According to PET-MAD-S 1.6 (machine-learned potential), In4V2O7 (P-3m1, #164) has a cell volume per atom of 18 Å³ per atom.

According to DFT (PBE), RuNi6Al (P4/mmm, #123) (+1.6% uniaxial strain along [110], other dimensions held) has an electronic density of states near the Fermi level (within about 0.2 eV) of 1.069 states/eV per atom, a spin polarisation of the electronic states near the Fermi level of -21.35 %, a largest local spin magnetic moment μ_spin of 1.339 μ_B, a strain energy of 2.093 meV atom⁻¹ and a tension-positive uniaxial stress of 3.986 GPa.

According to MACE-MPA-0 (machine-learned potential), TiHf2NbSi4 (Pmmm, #47) has a ΔEf of -0.4 eV atom⁻¹.

According to r2SCAN meta-GGA, RuCoNiSi6 (I4mm) (at 3 GPa) has a lattice parameter a of 3.751 angstrom, a lattice constant c of 16.82 angstrom, a theoretical density of 5.433 g/cc, a mean NN distance of 2.307 angstrom, a shortest center-to-vertex distance in the Co coordination polyhedron of 2.274 angstrom and a longest Co bond length in the first coordination shell of 2.300 angstrom.

According to SevenNet-0 (machine-learned potential), In6AsSb5 (P3m1, #156) has a wavenumber of the lowest-lying optical phonon at the Brillouin zone centre (negative if imaginary) of 19.99 cm-1.

Experiment gives In2Ge2O7 (C2/m) at ambient pressure a band gap of 4.43 eV. At the revPBE level, monoclinic In2Ge2O7 (at 3 GPa) shows a calculated bandgap energy of 1.6 eV.

At the DFT (PBE) level, a freestanding sheet of Re2Se3S (-1.5% biaxial strain in its plane) shows a directional harmonic mean hole mass ⟨1/mh*⟩⁻¹ of 1.448 m0.

According to DFT (PBE), Sc3In2N5 (I4/mmm, #139) has a ΔEf of -1.0 eV atom⁻¹.

According to MACE-MPA-0+D3(BJ) (machine-learned potential), Ga2PAs (P3m1, #156) (+2.4% biaxial strain in the (0001) plane) has a wavenumber of the lowest-lying optical phonon at the Brillouin zone centre (negative if imaginary) of 79.93 cm-1.

According to TPSS, CuBiTe2 (R-3m, #166) has a calculated bandgap energy of 0.0 eV.

According to PBE0, Ga5NP3As (Imm2, #44) has a calculated minimum direct band gap of 1.932 eV.

When unstrained Ta3Sn (Pm-3n) is measured, the volume is 18.36 Å³/atom (diffraction). According to DFT (PBE), A15 Ta3Sn (-1.2% biaxial strain in the (001) plane) has a cell volume per atom of 19 Å³ per atom.

When Fe (γ (fcc)) is measured, the ordered moment is 0.7 μB (for Fe, precipitates in fcc copper, 1.5-4.6 K, neutron diffraction). According to WC, Fe (I4/mmm) has an electronic density of states near the Fermi level (within about 0.4 eV) of 1.276 states/eV per atom and a largest local spin magnetic moment μ_spin of 1.504 μ_B.

According to DFT (PBEsol), Ti2SiGe (P-6m2, #187) (+1% biaxial strain in the (11-20) plane) has a mean Fermi speed of 2.978 10⁵ m/s, a strain energy of 0.885 meV atom⁻¹ and an average in-plane stress (tensile positive) of 1.041 GPa.

At the DFT (PBEsol) level, Hf3ZrO8 (Pmm2) shows a lattice parameter a of 3.572 angstrom, a unit-cell edge length b of 7.142 angstrom, a lattice constant c of 5.169 angstrom, a theoretical density of 9.504 g/cc, a mean NN distance of 2.064 angstrom and a shortest center-to-vertex distance in the Zr coordination polyhedron of 2.069 angstrom.

According to optB88-vdW, Sr2HfNbO6 (P4/mmm, #123) (at 9 GPa) has an electronic density of states near the Fermi level (within about 0.2 eV) of 0.206 states/eV per atom.

According to LAK, hexagonal Pd2Si has an electronic density of states near the Fermi level (within about 0.2 eV) of 0.217 states/eV per atom.

At the DFT (PBE) level, TiPtSi (Pnma, #62) (remark: without LO-TO splitting) shows a top zone-centre optical mode of 433 cm-1.

At the DFT-LDA level, NiCu (P-3m1, #164) shows an electronic density of states near the Fermi level (within about 0.2 eV) of 1.145 states/eV per atom, a mean Fermi speed of 2.567 10⁵ m/s, a spin polarisation of the electronic states near the Fermi level of -56.34 % and a largest local spin magnetic moment μ_spin of 0.382 μ_B.

At the PBEsol+D3 level, InGaAl2N4 (Cm, #8) (+1% biaxial strain in the (001) plane) shows a calculated minimum direct band gap of 1.696 eV.

At the HSE06 hybrid DFT level, Ga3PAsSb (Imm2) shows a calculated minimum direct band gap of 1.179 eV.

At the DFT-LDA level, Hf3Ti3C4 (P3m1, #156) (at 16 GPa) shows an electronic density of states near the Fermi level (within about 0.2 eV) of 0.404 states/eV per atom.

Measurements on Ni (bcc, Im-3m) find a saturation moment per atom of 0.52 μB (film, grown on GaAs(100), thickness up to 3.5 nm). At the DFT-LDA level, Ni (Im-3m, #229) shows a net spin moment of 0.4 μ_B/atom.

At the LAK level, Ga3AlSb4 (R3m, #160) (remark: doubtful: it includes the strain energy of another functional's geometry) shows a ΔEf of -0.3 eV atom⁻¹.